Within LDA, MnPdOSe in Cm is found to have a net spin moment of 0.00 Bohr magnetons per atom.

Ni6GaAl in P4/mmm ((001) in-plane biaxial strain of -2%) was studied in PBEsol, where its net spin moment equals 0.16 Bohr magnetons per atom.

Within LDA, Mn3GaN in Pm-3m (+1.8% shear strain between [110] and [001]) is found to have a net spin moment of 0.58 Bohr magnetons per atom.

Within optB88-vdW, Mn2Ni2N in Cmmm (at 12 GPa) is found to have a net spin moment of 1.17 Bohr magnetons per atom.

Within LDA, NiPt in R-3m is found to have a net spin moment of 0.43 Bohr magnetons per atom. Experiment gives Ni0.5Pt0.5 (alloy, Fm-3m) a saturation moment per atom of 0.22 μB (average moment per atom).

Within PBEsol, KNaNiF4 in I4mm (+2% uniaxial strain parallel to [110]) is found to have a net spin moment of 0.29 Bohr magnetons per atom.

Within PBEsol, CoPd2Au2Cu in Pm is found to have a net spin moment of 0.38 Bohr magnetons per atom.

Within PBE+U, NaNi2F6 in P42nm is found to have a net spin moment of 0.00 Bohr magnetons per atom.

Within PBEsol, FeCoPtNi in Pmmm (+3.6% shear deformation between [001] and [010]) is found to have a net spin moment of 1.38 Bohr magnetons per atom. Measurements on unstrained Fe0.25Co0.25Ni0.25Pt0.25 (alloy, Fm-3m) find a saturation moment per atom of 1.464 μB (magnetization isotherm at 50 K).

Ru2FeV in Fm-3m was studied in r2SCAN, where its net spin moment equals 1.17 Bohr magnetons per atom.

Within PBEsol, Nb3Cr2N5 in C2/m is found to have a net spin moment of 0.53 Bohr magnetons per atom.

Within PBE, V3Fe3B in Fd-3m is found to have a net spin moment of 0.52 Bohr magnetons per atom.

Within LDA (VWN), Co3Pt2 in C2/m is found to have a net spin moment of 1.17 Bohr magnetons per atom.

Within PBEsol, RbVCl3 in P63/mmc is found to have a net spin moment of 0.60 Bohr magnetons per atom.

Fe6GeSi in P4/mmm ((001) in-plane biaxial strain of -2%) was studied in PW91, where its net spin moment equals 1.56 Bohr magnetons per atom.

Ni12Ga3Sn in P4/mmm was studied in PBE, where its net spin moment equals 0.16 Bohr magnetons per atom.